Computed values

ScInS3 (I41/amd) / HSEsol / calculated minimum direct band gap: 2.40 eV / calculated SOC-corrected band gap: 2.37 eV / density ρ: 3.74 g/cm3 / decomposition energy (negative if stable): 31 meV atom⁻¹
rhombohedral Zn2Ga2O5 (R3m, rhombohedral) / HSE06 / calculated minimum direct band gap: 3.00 eV / calculated SOC-corrected band gap: 2.99 eV
monoclinic Rb3GdBr6 (C2/c, monoclinic) / HSE06 / calculated minimum direct band gap: 5.32 eV
rhombohedral Bi2Te3 (R-3m) / r2SCAN / calculated minimum direct band gap: 0.90 eV; vs measured: smallest direct gap = 0.18 eV
t-hafnium dioxide / HSE06 / calculated minimum direct band gap: 6.42 eV / density ρ: 10.54 g/cm3 / decomposition energy (negative if stable): 50 meV atom⁻¹; vs measured: HfO2 (phase not stated): smallest direct gap = 5.9 eV; HfO2 (tetragonal, P42/nmc): density = 10.01 g/cm³ (theoretical density)
monoclinic MgAuF5 (C2/c, monoclinic) / HSE06 / calculated minimum direct band gap: 4.36 eV / calculated SOC-corrected band gap: 4.25 eV
orthorhombic Rb4SnO3 (Pbca, orthorhombic) / HSEsol / calculated minimum direct band gap: 2.91 eV / calculated SOC-corrected band gap: 2.87 eV / density ρ: 4.45 g/cm3 / decomposition energy (negative if stable): 6 meV atom⁻¹
Mg2AlCr3S8 (R-3m) / HSE06 / calculated minimum direct band gap: 3.14 eV
calcite-type magnesium carbonate / r2SCAN+U / calculated minimum direct band gap: 6.42 eV
tetragonal FeGeSbO6 (P4_2nm, tetragonal) / r2SCAN+U / calculated minimum direct band gap: 2.44 eV
cubic Y2ZnO4 (Fd-3m, cubic) / r2SCANh / calculated minimum direct band gap: 4.08 eV / calculated SOC-corrected band gap: 4.07 eV / density ρ: 5.16 g/cm3 / decomposition energy (negative if stable): 197 meV atom⁻¹
wurtz-stannite Li2CdGeO4 / HSE06 / calculated minimum direct band gap: 4.32 eV
orthorhombic Hg2CdTe2S (Imm2, orthorhombic) / HSE06 / calculated minimum direct band gap: 0.43 eV
alpha-gallia / HSE06 / calculated minimum direct band gap: 4.87 eV; vs measured: smallest direct gap = 5.32 eV (corundum)
monoclinic Ag2HgSiTe2Se2 (C2, monoclinic) / HSEsol / calculated minimum direct band gap: 0.83 eV / calculated SOC-corrected band gap: 0.67 eV / density ρ: 6.47 g/cm3 / decomposition energy (negative if stable): 56 meV atom⁻¹
monoclinic Sr6Y2Al4O15 (C2, monoclinic) / HSE06 / calculated minimum direct band gap: 5.82 eV / calculated SOC-corrected band gap: 5.73 eV / density ρ: 4.50 g/cm3 / decomposition energy (negative if stable): -4 meV atom⁻¹
trigonal FeAs2O6 (P-31m, trigonal) / r2SCAN+U / calculated minimum direct band gap: 1.87 eV
orthorhombic Ba2Si5N8 (Pmn2_1, orthorhombic) / r2SCAN / calculated minimum direct band gap: 3.34 eV; vs measured: band gap = 4.43 eV (orthorhombic, powder, diffuse reflection spectroscopy)
orthorhombic Bi2TiO5 (Cmc2_1, orthorhombic) / PBE0 / calculated minimum direct band gap: 4.61 eV / density ρ: 7.10 g/cm3 / decomposition energy (negative if stable): -5 meV atom⁻¹
orthorhombic MgBe2Te3 (Cmc2_1, orthorhombic) / HSE06 / calculated minimum direct band gap: 3.36 eV / calculated SOC-corrected band gap: 2.85 eV
orthorhombic NaMnVO4 (Pnma, orthorhombic) / r2SCAN+U / calculated minimum direct band gap: 2.59 eV
Bi2CdO2Se2 (P42/nmc) / HSE06 / calculated minimum direct band gap: 2.15 eV
fergusonite dysprosium niobate / r2SCAN0 (remark: 4f levels left out) / calculated minimum direct band gap: 6.58 eV; vs measured: band gap = 4.9 eV (monoclinic fergusonite, powder, 300 K, diffuse reflectance)
tetragonal BaInAlTe4 (P4/nbm, tetragonal) / HSE06 / calculated minimum direct band gap: 1.83 eV